First-principles data

* Ga₅N₂PAs₂ (Cm): optB88-vdW average volume per atom 17.9 A^3/atom
* Hf2ZrTi2N5 (C2/m), Sn substituting for Ti, 1 in 6: PBEsol DOS within ~0.4 eV of EF 0.339 states/eV per atom
* stishovite (SiO₂) (P4₂/mnm), (100) face, 6.3 Å thick layer: AM05 theoretical minimum vertical band gap 4.491 eV [measured: bulk SiO2 (P42/mnm): optical gap = 8.75 eV (single crystal, 290 K, optical absorption threshold)]
* (112̄0) InGaNSb surface (R3m), 7.7 Å thick layer: PBEsol E_surf 0.34 J m⁻²
* (100) NiSn surface (Pnma), 8.8 Å thick layer: PBEsol theoretical band gap Eg 0.00 eV
* Na₃InCo₂O₆ (C2/m): r²SCAN theoretical band gap Eg 1.78 eV
* SnGe₃Si₈ (P1): PBEsol (remark: doubtful) me* 0.26 m0
* (112̄0) SnGe₂ surface (P3m1), slab thickness 4.2 Å, H-passivated: PBEsol film thickness t between the outermost non-hydrogen atom centers 2.208 angstrom, minimum interatomic distance excluding H atoms 2.429 angstrom
* alpha-SnO (P4/nmm): r²SCAN theoretical minimum vertical band gap 2.290 eV [measured: smallest direct gap = 2.27 eV]
* RhCo (P6̄m2): PBE unit cell dimension a 2.663 angstrom, c lattice constant 4.205 angstrom, ρ 10.41 g/cm^3, ⟨dNN⟩ 2.605 angstrom, smallest interatomic separation 2.605 angstrom
* (001) Pd₄Se surface (P4̄2₁c), 5.6 Å thick layer: PBEsol ⟨dNN⟩ 2.392 angstrom, film thickness measured between the outermost atomic centers 5.226 angstrom, smallest interatomic separation 2.365 angstrom
* Ga3As2Sb (Imm2), (010) surface, 18.8 Å film: PBE IP 4.59 eV
* (110) zinc-blende ZnTe surface, 8.7 Å thick layer: PBEsol theoretical minimum vertical band gap 1.700 eV [measured: bulk ZnTe (sphalerite, F-43m): band gap = 2.25 eV (at Γ)]
* Nb₂C (P3̄m1), point defect B_C, sublattice concentration 1/9: PBE unit cell dimension a 3.139 angstrom, c lattice constant 4.995 angstrom, average nearest-neighbor distance at the 6-coordinate dopant site 2.235 angstrom, volume change per atom 0.493 %
* MgGeNSb (P3m1), point defect V_Ge⁰, supercell of 36 atoms: LDA (remark: doubtful) DOS within ~0.4 eV of EF 0.207 states/eV per atom
* diamond cubic Si (Fd-3m): HSEsol theoretical band gap Eg 1.10 eV [measured: band gap = 1.1 eV (crystalline)]
* chalcopyrite LiInTe₂: r²SCAN average volume per atom 33.3 A^3/atom
* CaF2-type PtAl₂, point defect Si_Al, sublattice concentration 1/16: r²SCAN (remark: doubtful: it includes the strain energy of another functional's geometry) substitution energy E_sub 0.50 eV
* 1T-HfS2 (P-3m1), sheet, 3 layers: HSE06@PBE IP 6.91 eV
* TaB (Cmcm), neutral B interstitial, 28-atom cell: rev-vdW-DF2 DOS within ~0.4 eV of EF 0.233 states/eV per atom
* In₃GaTeSe₃ (P3m1), point defect I_Te, sublattice concentration 1/4: PBE+D3(BJ) unit cell dimension a 4.051 angstrom, c lattice constant 16.72 angstrom, average nearest-neighbor distance at the 3-coordinate dopant site 2.839 angstrom, volume change per atom 0.362 %
* SnSiS2Se2 (P1): MACE-MPA-0 (machine-learned potential) formation energy from the elements -0.44 eV/atom
* HfSe₂, point defect V_Hf⁰ in a sheet, supercell of 36 atoms: PBEsol (remark: doubtful: the moment doesn't fit the electron count, so bands are partly filled on this k-mesh) total spin magnetic moment of the cell 1.5 Bohr magnetons, largest atomic spin magnetic moment 0.106 Bohr magnetons
* CuInS2 (Ama2): PBEsol formation energy from the elements -0.48 eV/atom [measured: CuInS2 (I-42d): formation enthalpy = -221.7 kJ/mol]